At the r2SCAN level, C15 YbFe₂ (Fd3̄m) (remark: 4f moments left out) shows a DOS within ~0.4 eV of EF of 1.055 states/eV per atom, a spin polarization near the Fermi level of -58.41 % and a largest local magnetic moment (spin contribution) of 2.387 μB.
At the PBEsol level, substitutional Hg on the Na site in rhombohedral NaAgF₂ (R3̄m) (substitution level 1/7) shows a substitutional energy of 4.48 eV.
According to PET-MAD-S 1.6 (machine-learned potential), trigonal PtAgF₆ (P3̄1c) has a ΔHf of -1.46 eV/atom.
According to HSE06, a (100)-oriented surface of tetragonal Pd₅Cu₂Sb (I4/mmm) (6.1 Å thick film) has a work function Φ of 4.68 eV.
According to r2SCAN, substitutional S on the O site (6-fold site) in tetragonal Sr₆NbO₈ (I4/mmm) (substitution level 1/16) has a substitutional energy of 3.14 eV.
At the PBEsol level, a (010)-oriented surface of monoclinic MgZn₃SeTe₃ (Cm) (8.5 Å thick film) shows a valence band maximum below the vacuum level of 5.50 eV.
At the HSE06 level, a (100)-oriented surface of tetragonal CrSnO₄ (I4̄m2) (7.6 Å thick film) shows a calculated band gap Eg of 2.19 eV.
At the HSE12s level, neutral Se on the Ge site in trigonal SnGeS₂Se₂ (P3m1) (24-atom supercell) shows a calculated largest energy gap near the Fermi level of 0.895 eV and a calculated gap between the highest occupied and lowest unoccupied levels of 0.895 eV.
At the r2SCAN+D3(BJ) level, substitutional Sb on the S site (site 1 of 2) in a sheet of Zr₃S₅Te (substitution level 1/20) shows a work function Φ of 5.91 eV.
In the lab, bulk YTaN2O (alloy, Pnma) shows a band gap of 2.1 eV (diffuse reflectance). At the r2SCAN+D3(BJ) level, a (010)-oriented surface of orthorhombic YTaN₂O (Pmc2₁) (18.4 Å thick film) shows a calculated smallest direct gap of 2.793 eV.
At the TASK level, a (100)-oriented surface of tetragonal Hg₃STe₂ (I4̄m2) (4.5 Å thick film) shows an electron affinity of 3.79 eV.
According to r2SCAN, a (101̄0)-oriented surface of trigonal HgBi₂ (P3̄m1) (3.9 Å thick film) has an E_surf of 0.32 J/m².
According to LDA, a (100)-oriented surface of tetragonal RuCoNi (I4mm) (10.2 Å thick film) (remark: doubtful) has a magnetic moment of 0.72 μ_B/atom.
At the r2SCAN level, a (0001)-oriented surface of rhombohedral NbCo₂Ni (R3̄m) (18.5 Å thick film) shows a work function Φ of 4.95 eV.
According to PBEsol, tetragonal Fe₂Pd₅Pt (I4/mmm) has a volume of 14.0 Å³ per atom.
According to r2SCAN, tetragonal Ti₃VMn₄ (P4/mmm) has a DOS within ~0.4 eV of EF of 1.021 states/eV per atom.
At the PET-MAD-S 1.6 (machine-learned potential) level, PdNb2Se5S (Cm) (remark: doubtful: it includes the strain energy of another functional's geometry) shows a ΔHf of -0.84 eV/atom.
At the r2SCAN level, Hf substituting for Sc in ScTaCr4 (F-43m) (1 in 4) shows a cell parameter a of 6.962 Å, a mean distance between the dopant and its 16 nearest neighbours of 2.921 Å and a relative change in volume per atom of 0.103 %.
At the SG4 level, substitutional Pt on the Rh site in tetragonal NbRhNi₈Al₂ (P4/mmm) (substitution level 1/4) shows a DOS within ~0.4 eV of EF of 0.901 states/eV per atom.
At the PBEsol level, a (110)-oriented surface of cubic VRuCoGa (F4̄3m) (8.2 Å thick film) shows a DOS within ~0.2 eV of EF of 0.680 states/eV per atom and a largest local magnetic moment (spin contribution) of 0.000 μB.
At the PBEsol level, neutral Se on the S site (site 1 of 3) in rhombohedral Hg₂Zn₃S₃Se₂ (R3m) (40 atoms per supercell, pure elements as reference) shows a ΔEf of 0.14 eV.
Experimentally, KSmS2 (R-3m) has a volume of 26.78 Å³/atom (293 K, diffraction). At the PBEsol level, rhombohedral KSmS₂ (R3̄m) shows a volume of 26.3 Å³ per atom.
At the HSE06 level, a (110)-oriented surface of orthorhombic Pd₃Te₂ (Cmcm) (11.1 Å thick film) (remark: doubtful: it includes the strain energy of another functional's geometry) shows an E_surf of 0.62 J/m².
At the rev-vdW-DF2 level, monoclinic Hf₂Zr₂S₇Se (Cm) shows a harmonic mean of the directional hole effective masses of 0.433 m_0.
According to PET-OMAD-S (machine-learned potential), the (100) surface of CsCdAs (P4/nmm) (13.8 Å film) has an E_surf of 0.38 J/m².
According to r2SCAN+rVV10, substitutional Mg on the Ti site in orthorhombic CaTi₂O₄ (Cmcm) (substitution level 1/12) has a DOS within ~0.4 eV of EF of 0.360 states/eV per atom.
According to MS-B86bl, substitutional Al on the Ga site (12-fold site) in tetragonal UPtGa₅ (P4/mmm) (20% Al doping) (remark: not the ground state) has a DOS within ~0.4 eV of EF of 0.934 states/eV per atom, a spin polarization near the Fermi level of 36.02 %, a total magnetic moment per cell of 0.724 μB and a largest local magnetic moment (spin contribution) of 0.738 μB.
According to r2SCAN+rVV10, a (110)-oriented surface of tetragonal MgSc₃In₂ (P4/mmm) (7.5 Å thick film) has a DOS within ~0.2 eV of EF of 1.182 states/eV per atom.
At the HSE06+D3(BJ) level, a sheet of RuI3 (P-31m) (2 layers) (remark: doubtful) shows a calculated band gap Eg of 0.90 eV.
According to HSE06, V substituting for Sc in wolframite-type ScNbO4 (P2/c) (1 in 4) has a substitutional energy of 2.74 eV.
At the rev-vdW-DF2 level, a (112̄0)-oriented surface of rhombohedral HgZn₃S₃Se (R3m) (9.8 Å thick film) shows a calculated band gap Eg of 1.42 eV.
At the HSE06 level, substitutional Ge on the As site in Th3P4-type Th₃As₄ (substitution level 1/16) shows a calculated gap between the highest occupied and lowest unoccupied levels of 0.000 eV.